Simulation summary

Compound & Space group & System & experiment & Method & Calculated E_g [eV] \\
\hline
GaAl2As3 & P3m1 & +1% biaxial strain in the (11-20) plane & - & HSE06@PBE & 1.71 \\
zinc-blende BP & F-43m & - & band gap = 2.1 eV & PBE & 1.26 \\
Ti2SSe2Te & No. 156 & - & - & r2SCAN+D3(BJ) & 0.00 \\
HgTe & P3221 & +2.25% biaxial strain in the (0001) plane, other dimensions held & unstrained HgTe (F-43m): band gap = 0 eV (a semimetal, at an unstated temperature) & r2SCAN & 1.20 \\